Computed values

## ordered NaBiTe1.5Se0.5 (Imm2)
PBE results
average electron effective mass: 0.10 m₀

## ordered Hg0.5Zn0.5S (P2)
PBE results
average electron effective mass: 0.13 m₀

## PbBi2TiO6 (R32), at 6 GPa
mBJ results
remark: doubtful
average electron effective mass: 6.29 m₀

## InBN2 (Amm2)
LDA results
average electron effective mass: 0.28 m₀

## Cu3In2AlO6 (C2/m), uniaxially strained by +1% along [100]
optB88-vdW results
average electron effective mass: 0.43 m₀

## wurtzite GaN, under biaxial strain of +3% in the (0001) plane
PBEsol results
average electron effective mass: 0.15 m₀
experiment: unstrained GaN (wurtzite, P63mc): electron mass 0.2 m_e

## TaNbV2O10 (Amm2), +1% biaxial strain in the (001) plane
PBE results
remark: doubtful
average electron effective mass: 1.17 m₀

## delafossite InAgO2 (R-3m), in the LuAgO2 lattice
PBEsol results
remark: doubtful: the gap is so narrow that the bands may be inverted
average electron effective mass: 0.30 m₀

## LiSbO2 (P3m1), under an applied pressure of 4 GPa
PBE+D3(BJ) results
remark: doubtful
average electron effective mass: 1.09 m₀

## Y2GaN3 (Cm)
PBE results
average electron effective mass: 0.28 m₀

## In4TeSeS2 (P3m1)
PBE+D3(BJ) results
remark: doubtful: the gap is so narrow that the bands may be inverted
average electron effective mass: 0.08 m₀

## half-Heusler NbFeBi
BLYP results
average electron effective mass: 0.35 m₀